Computed values

In the lab, MoMgBa2O6 (Fm-3m) shows a band gap of 2.7 eV (powder, diffuse reflectance). When double perovskite MoMgBa2O6 is calculated with HSE06, the computed VBM–CBM gap is 3.46 eV.
We ran r2SCAN+rVV10 on KAg5Te2Se [P42/mnm] and found that its magnetic moment per atom is 0.00 Bohr magnetons per atom.
When Re4Tc5Ge [Amm2] is calculated with r2SCAN, the ΔH_f is -0.03 eV per atom.
We ran r2SCAN on monoclinic CoCaC [P21/c, No. 14] and found that its density ρ is 4.29 g/cm³, its energy above the lowest-energy combination of other phases is 34 meV atom⁻¹, its E_coh is 4.93 eV per atom and its D(E_F) is 0.14 per eV per atom.
We ran r2SCAN on tetragonal Ti3HfMnN4 [P4/nmm, No. 129] and found that its ΔH_f is -1.67 eV per atom.
When monoclinic IrZr4Si4 [C2/m, No. 12] is calculated with the RPA on formation and cohesion (on r2SCAN's orbitals) (remark: from hcp Zr), the formation energy E_f at the RPA level is -0.99 eV per atom.
We ran r2SCAN+rVV10 on orthorhombic Au5SbS4 [Cmc21, No. 36] and found that its ΔH_f is 0.03 eV per atom.
We ran r2SCAN+rVV10 on tetragonal Ag5KTe3 [P42/mnm, No. 136] and found that its computed VBM–CBM gap is 0.00 eV.
We ran r2SCAN on the (001) surface of Fe2MnSn [Cmcm] and found that its surface energy is 1.38 J/m².
We ran r2SCAN on orthorhombic palladium sesquioxide (Pd2O3) [Cmmm, No. 65] (remark: the magnetic order is undecided) and found that its maximum local magnetic moment is 0.20 μB, its μ_0M_s is 0.03 T, its abs((N_↑ − N_↓)/(N_↑ + N_↓)) at E_F is 31 % and its lowest energy among non-FM spin configurations, referenced to FM is 0.9 meV per magnetic atom.
We ran r2SCAN on orthorhombic Cr5B [Cmcm, No. 63] and found that its average volume per atom is 11.7 Å³/atom.
We ran r2SCAN on rhombohedral Cu2TaSrAs3 [R3m, No. 160] and found that its ΔH_f is -0.44 eV per atom.